cubic europium(II) bromide in Fm-3m; r2SCAN; K<sub>0</sub> 32 GPa
MnFe3Nb8O24 in P2; r²SCAN+U; K<sub>0</sub> 154 GPa
trigonal Ba<sub>4</sub>Te<sub>2</sub>I<sub>3</sub> in P-3m1; vdW-DF-cx; V/N 44.2 A^3/atom
orthorhombic In<sub>2</sub>AlP<sub>3</sub> in Imm2; HSE06; theoretical E<sub>g</sub> 2.19 eV
rhombohedral ordered Hf<sub>0.5</sub>Ti<sub>0.5</sub>C in R-3m; r²SCAN+rVV10; K<sub>0</sub> 254 GPa
tetragonal LiPd<sub>6</sub>Al in P4/mmm; r2SCAN; formation enthalpy -0.43 eV per atom
GaAl3O6 in R-3; r2SCAN; net magnetization 0.00 μB/atom
orthorhombic Ho<sub>3</sub>Rh<sub>3</sub>Ga<sub>8</sub> in Immm; r2SCAN; V/N 17.6 A^3/atom
CsSb2F7 in C2/c; TASK; theoretical difference between the minimum direct gap and the fundamental gap with the TASK functional 0.03 eV
tetragonal CaRuRhSi<sub>2</sub> in I-4m2; r2SCAN; direction-averaged CLTE at 300 K (full QHA with r2SCAN) 8.8 ppm/K; percentage of the positive CTE contribution offset by negative-Grüneisen modes at 300 K (r2SCAN) 0.00 %
rhombohedral Ni<sub>2</sub>FeSbO<sub>6</sub> in R3; r²SCAN+U; V/N 10.6 A^3/atom
Ca2Zn7Ga in P-4m2, (110) surface; r2SCAN; E<sub>surf</sub> 1.00 J m⁻²
tetragonal Y<sub>5</sub>Cu<sub>2</sub>Bi in I4/mcm; r2SCAN; V/N 25.9 A^3/atom
rhombohedral Sc<sub>2</sub>GeTe<sub>4</sub> in R-3m; r²SCAN+rVV10; blueshift of the highest-frequency Raman-active mode under 1% linear compression 5.22 cm^-1
Cu2MgSiS4 in Pmn21; HSE06 with independent particles; constringence from HSE06 hybrid-functional bands 17.5; HSE06 high-frequency dielectric constant in the independent-particle approximation 5.36; absorption coefficient α at λ = 248 nm from the HSE06 band structure 50.59 per μm
chalcopyrite copper indium telluride; r²SCAN+rVV10 with the gap of HSE06, with independent particles; film extinction coefficient at 248 nm 2.15; n (film, λ = 248 nm) 2.99
hexagonal ErZnAl (10-13) surface in P6<sub>3</sub>/mmc; r2SCAN; work function 3.62 eV
orthorhombic MgZnPtO<sub>4</sub> in Imma; r2SCAN; D<sub>calc</sub> 7.53 g/cm³; decomposition energy (negative if stable) -25 meV/atom; cohesive energy 4.54 eV per atom
rhombohedral MgMnSe<sub>2</sub> in R-3m; HSE06; theoretical minimum direct band gap 2.45 eV
orthorhombic PuNiC<sub>2</sub> in Amm2; r2SCAN; V/N 12.7 A^3/atom
antifluorite potassium oxide in Fm-3m; HSE06, on the structure from r²SCAN+rVV10, of the electrons alone, at long wavelengths; birefringence at the HSE06 level 0.000; index of refraction calculated with HSE06 1.649
monoclinic Ba<sub>5</sub>Ce<sub>4</sub>ZrO<sub>15</sub> (31-2) surface in C2/m; r2SCAN; E<sub>surf</sub> 0.86 J m⁻²
SbF3 in Ama2; r²SCAN+D4; theoretical E<sub>g</sub> 5.07 eV [measured: optical gap 4.3 eV (UV-vis-NIR absorption edge)]
tetragonal Th<sub>2</sub>Ge in I4/mcm; the bands' velocities (r²SCAN, with PBEsol's spin-orbit correction); Drude plasma frequency calculated with r2SCAN 3.74 eV
MgZn4Te5 in I-4; HSE06; theoretical minimum direct band gap 2.36 eV; theoretical band gap with SOC 2.06 eV; D<sub>calc</sub> 5.13 g/cm³; decomposition energy (negative if stable) 8 meV/atom
MgZr4N5 in I4/m; r²SCAN, from the Fermi surface; average plasma frequency 5.74 eV
cristobalite-like germanium diselenide in I-42d; HSE06; theoretical minimum direct band gap 2.71 eV; theoretical band gap with SOC 2.30 eV [measured: GeSe2 (P21/c): band gap 2.5 eV (crystalline); GeSe2 (amorphous): optical gap 2.25 eV]
orthorhombic SrBiO<sub>2</sub>I in Cmcm; rev-vdW-DF2; net magnetization 0.00 μB/atom
LN-type zinc metastannate; a thermal average over PBEsol's bands (fitted to HSE06's); electron conductivity effective mass (HSE06) 0.246 m_e
YTa3O9 in P21/m; G₀W₀@r²SCAN, with spin-orbit coupling where it matters, averaged at 300 K, over all directions; G₀W₀ mean hole effective mass m<sub>h</sub>* 2.80 m_e
Dy2TeSe2 in Immm; Boltzmann equation in r²SCAN; fraction of the phonon thermal conductivity carried by interband tunneling at 300 K (r2SCAN BTE) 1.89 %; max/min LTC anisotropy at 300 K (DFT-r2SCAN + BTE) 1.80; lattice thermal conductivity along the least conductive direction at 300 K (BTE, r2SCAN) 2.42 W/m·K; r2SCAN average phonon linewidth-to-frequency ratio at 300 K 2.2 %; average κ<sub>L</sub> at 300 K (BTE, r2SCAN) 3.65 W/m·K
orthorhombic Hf<sub>3</sub>Sn (221) surface in Cmcm; r2SCAN; E<sub>surf</sub> 1.65 J m⁻²